Simulation summary

r²SCAN+rVV10 gives C12H10N4O2 (space group P21/c) a calculated direct band gap of 3.08 eV. GW (G0W0@r²SCAN) gives B-ditantalum pentoxide (space group C2/c, #15) a calculated direct band gap of 5.16 eV, a quasiparticle weight at the valence band maximum of 0.75, a quasiparticle residue at the bottom of the conduction band of 0.81, a calculated E_g^SOC of 4.96 eV and a calculated smallest direct gap including spin–orbit coupling (SOC) of 5.14 eV. As measured, Ta2O5 (Amm2) has a band gap of 4.0 eV (powder, diffuse reflectance). As measured, Ta2O5 (phase not stated) has a band gap of 3.9 eV. HSE06 predicts that RuBi4I2 (space group I4/m) has a calculated direct band gap of 1.11 eV, a calculated E_g^SOC of 0.83 eV and a calculated smallest direct gap including spin–orbit coupling (SOC) of 0.92 eV. r2SCAN gives CsAgTiF6 (space group P312) a calculated direct band gap of 3.02 eV.